Computed values

compound & symmetry & system & functional & remark & calculated minimum direct energy gap [eV] & measured \\
\hline
rhombohedral InScO$_3$ & R3c, rhombohedral & under an applied pressure of 9 GPa & HSE06 hybrid DFT & - & 4.727 & - \\
TiO$_2$(B) & - & +2.4% equibiaxial strain in (001), other strain components zero & DFT (PBEsol) & - & 2.822 & unstrained TiO2 (anatase, I41/amd): smallest direct gap 3.5 eV \\
tetragonal NaNbO3 & P4/mbm & - & HSE06@PBE & - & 3.796 & NaNbO3 (Pbcm): smallest direct gap 4.45 eV (295 K, spectroscopic ellipsometry) \\
rhombohedral Au$_3$AsS$_3$ & R3c, rhombohedral & - & PBE0 & - & 2.957 & - \\
rhombohedral BiSbSe$_3$ & R3m, rhombohedral & - & DFT (PBEsol) & doubtful: the gap is so narrow that the bands may be crossed or inverted & 0.186 & - \\
orthorhombic Sb$_3$AlO$_4$S$_2$ & Amm2, orthorhombic & under an applied pressure of 8 GPa & DFT (PBEsol) & - & 1.363 & - \\
orthorhombic Sn$_2$MgO$_5$ & Cmcm, orthorhombic & under an applied pressure of 5 GPa & HSE06 hybrid DFT & - & 3.872 & - \\
trigonal MoWS$_2$Te$_2$ & P3m1, trigonal & biaxially strained by +0.75% in the (0001) plane & PBE+D3(BJ) & doubtful: the gap is so narrow that the bands may be crossed or inverted & 1.246 & - \\
monoclinic LiRbH$_2$O$_2$ & Pm, monoclinic & - & DFT (PBEsol) & - & 2.992 & - \\
orthorhombic KBSi$_2$O$_6$ & P2$_1$2$_1$2$_1$, orthorhombic & - & HSE03 & - & 7.119 & - \\
trigonal Cd$_2$BaSb$_2$ & P-3m1, trigonal & in the BaCd$_2$As$_2$ lattice & PBEsol+D3 & - & 0.409 & - \\
MgZnTe2 & P-4m2 & on the lattice of CdZnTe2 & revPBE+D3 & - & 1.798 & - \\
trigonal GaYScN$_3$ & P3m1, trigonal & - & GW (G0W0 from PBE) & - & 2.641 & - \\
hexagonal AlN & P6$_3$/mmc, hexagonal & - & rev-vdW-DF2 & - & 2.595 & AlN (F-43m): smallest direct gap 5.93 eV (film, spectroscopic ellipsometry) \\
InSbSeTe$_2$ & - & freestanding sheet, in the BiSbSeTe$_2$ lattice & HSE06 hybrid DFT & - & 1.204 & - \\
tetragonal SnSiO$_4$ & P-42$_1$m, tetragonal & in the SnGeO$_4$ lattice & optB88-vdW & - & 1.353 & - \\